{"formula": "hexagonal PbGaEu", "sg": "P6_3/mmc", "xc": "DFT (PBEsol)", "net moment [μB per atom]": 2.32}
{"formula": "tetragonal CoWZrSi2", "sg": "I-4m2", "case": "-1.5% isotropic strain within the (001) plane", "xc": "rMS-RPBEl", "net moment [μB per atom]": 0.35}
{"formula": "Co6Al5Si", "sg": "Cmmm", "xc": "BLYP", "net moment [μB per atom]": 0.12}
{"formula": "Fe3Ni", "sg": "Cmmm", "xc": "DFT (PBEsol)", "net moment [μB per atom]": 1.89}
{"formula": "MnGe", "sg": "Pm-3m", "case": "on the lattice of MnSi", "xc": "r²SCAN-L", "net moment [μB per atom]": 0.40, "expt.": "unstrained MnGe (cubic B20 (FeSi type), P213): saturation moment per atom 1 μB (ceramic, high-field magnetisation)"}
{"formula": "rhombohedral GaAl3Mn3YO12", "sg": "R-3", "case": "collinear up-up-down state", "xc": "DFT (r2SCAN)", "net moment [μB per atom]": 0.20}
{"formula": "tetragonal Sn2ZnNi9", "sg": "P4/mmm", "xc": "DFT (r2SCAN)", "net moment [μB per atom]": 0.18}
{"formula": "trigonal MnCuRb2Cl6", "sg": "P-3m1", "xc": "DFT (PBEsol)", "net moment [μB per atom]": 0.40}
{"formula": "FePdAs", "sg": "P4/nmm", "xc": "revTPSS", "net moment [μB per atom]": 0.81}
{"formula": "tetragonal Al5Mn2Mo", "sg": "I4/mmm", "xc": "SCAN+rVV10", "net moment [μB per atom]": 0.63}
{"formula": "rhombohedral V2TaHfO6", "sg": "R3", "xc": "DFT (PBEsol)", "remark": "not the ground state; doubtful: it relaxed to a cell whose proportions differ from the given one's by over 8%", "net moment [μB per atom]": 0.39}
{"formula": "A15 V3Ga", "sg": "Pm-3n", "case": "spins ferromagnetic", "xc": "DFT (r2SCAN)", "remark": "doubtful", "net moment [μB per atom]": 0.39}
{"formula": "trigonal VW3S6Se2", "sg": "P3m1", "case": "external pressure of 4 GPa", "xc": "HSE03", "net moment [μB per atom]": 0.08}
{"formula": "Cs2RuCl5Br", "sg": "I4mm", "case": "-1.5% uniaxial strain along [100]", "xc": "AM05", "net moment [μB per atom]": 0.22}
{"formula": "orthorhombic Ni2PtCo2Mn3", "sg": "Fmm2", "case": "+2.4% isotropic strain within the (001) plane", "xc": "DFT (PBEsol)", "remark": "doubtful", "net moment [μB per atom]": 0.00}
{"formula": "orthorhombic Pd5Co", "sg": "Cmmm", "xc": "PBEsol+SOC", "net moment [μB per atom]": 0.61}
{"formula": "monoclinic CuFeBa2O4", "sg": "C2/m", "case": "external pressure of 4.5 GPa", "xc": "r²SCAN+rVV10", "net moment [μB per atom]": 0.00}
{"formula": "anti-ThCr2Si2-type BiGd2O2", "case": "-1% isotropic strain within the (001) plane", "xc": "hybrid DFT (HSE06)", "net moment [μB per atom]": 2.80}
{"formula": "tetragonal Pd5Pt2Fe3", "sg": "P4/mmm", "xc": "DFT-LDA", "net moment [μB per atom]": 1.06}
{"formula": "tetragonal Ni5Pt2Co", "sg": "I4/mmm", "case": "uniaxial strain ε = +1.5% along [001]", "xc": "DFT (r2SCAN)", "net moment [μB per atom]": 0.77}
{"formula": "orthorhombic FeY2C", "sg": "Immm", "case": "moments aligned ferromagnetically", "xc": "GAM", "net moment [μB per atom]": 0.53}
{"formula": "rhombohedral Sn2Mn3S2", "sg": "R-3m", "xc": "GAM", "net moment [μB per atom]": 0.98}
{"formula": "tetragonal PtIrNi6", "sg": "P4/mmm", "xc": "DFT (r2SCAN)", "net moment [μB per atom]": 0.77}
{"formula": "monoclinic V2HfSe6", "sg": "C2/m", "xc": "r²SCAN+rVV10", "net moment [μB per atom]": 0.25}
{"formula": "Mn5Fe2Co3", "sg": "P4/mmm", "xc": "DFT (PBEsol)", "net moment [μB per atom]": 1.78}
{"formula": "rhombohedral Rh4FeSi2", "sg": "R-3m", "xc": "BLYP", "net moment [μB per atom]": 0.58}
{"formula": "monoclinic PdIrCo2", "sg": "P2_1/m", "xc": "vdW-DF-C09", "net moment [μB per atom]": 0.98}
{"formula": "L12 Ni3Fe", "sg": "Pm-3m", "xc": "DFT-LDA", "net moment [μB per atom]": 1.14, "expt.": "saturation moment per atom 1.22 μB (single crystal, 300 K, atomically ordered, volume magnetization)"}
{"formula": "tetragonal CuNpSbO", "sg": "P4/nmm", "xc": "DFT (PBEsol)", "net moment [μB per atom]": 0.82}
{"formula": "MnSO4", "sg": "C2/c", "xc": "WC", "remark": "not the ground state", "net moment [μB per atom]": 0.83}
{"formula": "orthorhombic AlFe2B2", "sg": "Cmmm", "case": "[100] axis strained by +3.6%, remaining dimensions unchanged", "xc": "DFT (r2SCAN)", "net moment [μB per atom]": 0.60, "expt.": "unstrained AlFe2B2 (orthorhombic AlFe2B2 type, Cmmm): saturation moment per atom 0.5 μB (powder, SQUID magnetometry)"}
{"formula": "hexagonal AlAgU", "sg": "P6_3/mmc", "xc": "SCAN+rVV10", "net moment [μB per atom]": 1.07}